[r2SCAN] delta-Pd2Al3: average volume per atom = 16 Å³/atom
[LDA] LaYSeP (space group R3m): average volume per atom = 24 Å³/atom
[revTPSS] SrZn2N2 (space group P-3m1): average volume per atom = 13 Å³/atom
[r2SCAN] Pt6Al2B (space group Fm-3m): average volume per atom = 14 Å³/atom
[HSE06+D3(BJ)] NbBrCl (space group P3m1) (remark: doubtful: the cells may be in different spin or electronic states, so their differences needn't come from the stated change): average volume per atom = 20 Å³/atom
[r2SCAN] cuprite Cu2O, +3% biaxial strain in the (110) plane: average volume per atom = 13 Å³/atom; vs observed: unstrained Cu2O (Pn-3m): volume 12.96 Å³/atom (diffraction)
[PBEsol] Ru2Cu2Zn3Cd (space group Fmmm), -1% biaxial strain in the (001) plane: average volume per atom = 13 Å³/atom
[r2SCAN] GaAl3N2P2 (space group P3m1): average volume per atom = 15 Å³/atom
[PET-OMat-S (machine-learned potential)] ZnHfN2 (space group R-3m): average volume per atom = 14 Å³/atom
[PBEsol] BiAlO3 (space group Cm): average volume per atom = 12 Å³/atom
[PBEsol] Ag2GaBSe3S (space group P1): average volume per atom = 20 Å³/atom
[r²SCAN+D3(BJ)] Si2TiS3Se3 (space group P3m1): average volume per atom = 20 Å³/atom